According to r²SCAN, cubic FS₁₅Zn₁₆ in I4̄3m has a shear modulus of 32 GPa and a Young's modulus of 84 GPa. At the r²SCAN level, the (101̄2) surface of hexagonal AlAuSc in P6̄2c shows a surface formation energy of 1.50 J m⁻². According to r2SCAN+rVV10, orthorhombic B₂CeOs₂ in Fddd has a mean atomic volume of 14.8 Å³/atom. According to the study of a defect in DD-RSH-CAM (on r2SCAN's structures), Ni replacing Ga in beta-gallia has a DD-RSH-CAM donor transition level below the conduction band minimum of 5.02 eV, a DD-RSH-CAM acceptor ionisation energy of the defect, measured from the valence band edge of 1.72 eV and a min(ET − EV, EC − ET) for the deepest defect level in DD-RSH-CAM of 1.72 eV. At the r²SCAN level, a neutral O vacancy in M'-yttrium orthotantalate shows a M_tot(with vacancy) − M_tot(pristine) of 0.00 μ_B. According to r2SCAN+D4, trigonal BrLaSi in P3̄m1 has a mean atomic volume of 27.9 Å³/atom. At the DFT-LDA level, the (112) surface of orthorhombic AuSc₂ in Pnma shows a work function of 3.80 eV. According to r2SCAN+rVV10, the (105) surface of tetragonal LiSn₃ in I4/mmm has a work function of 3.97 eV. At the r2SCAN+rVV10 level, the (131) surface of orthorhombic LaRhSn₂ in Cmcm shows a surface formation energy of 1.11 J m⁻². At the r²SCAN level, the (110) surface of cubic zinc(II) sulfide shows an IP of 6.31 eV. In the lab, it shows an ionisation energy of 7.5 eV ((110) face, photoemission). At the r2SCAN+rVV10 level, tetragonal SnTeY₂ in P4/mmm shows an E_f of -1.28 eV per atom. According to HSE, rhombohedral AgBrO₂Sr₂ in R3̄m has a calculated Eg of 4.25 eV.